Calculated properties

With PET-OMAD-S (machine-learned potential), we obtain for PbFCl-type SrFBr an arithmetic mean of the Voigt and Reuss shear moduli of 22.66 GPa, an E_VRH of 57.79 GPa, a C11 of 82.96 GPa, a C12 of 27.79 GPa, a C13 of 33.29 GPa and a C33 of 45.67 GPa. Measurements on it find a C11 of 88.7 GPa, a C13 of 35 GPa and a C33 of 53.3 GPa. Calculations on SnGeSi4 [I-4m2, #119] with GFN1-xTB (tight binding) yield an arithmetic mean of the Voigt and Reuss shear moduli of 32.19 GPa, an E_VRH of 84.96 GPa, a C11 of 129.0 GPa, a C12 of 44.54 GPa, a C13 of 63.04 GPa and a C33 of 107.5 GPa. Calculations on sodium bismuth sulfide [R-3m, #166] with PBEsol yield an arithmetic mean of the Voigt and Reuss shear moduli of 26.44 GPa, an E_VRH of 66.12 GPa, a C11 of 92.38 GPa, a C12 of 27.63 GPa and a C13 of 26.43 GPa. With PET-OMat-S (machine-learned potential), we obtain for B4PN3 [P-43m, #215] an arithmetic mean of the Voigt and Reuss shear moduli of 249.7 GPa, an E_VRH of 577.9 GPa, a highest phonon frequency at q = 0 for the cell used in the calculation of 1123 cm^-1, a mixing enthalpy with respect to F-43m BP and F-43m BN of 472.1 meV per atom, a Poisson's ratio (Voigt–Reuss–Hill average) of 0.157 and a hardness (Vickers, empirical estimate) of 37.71 GPa.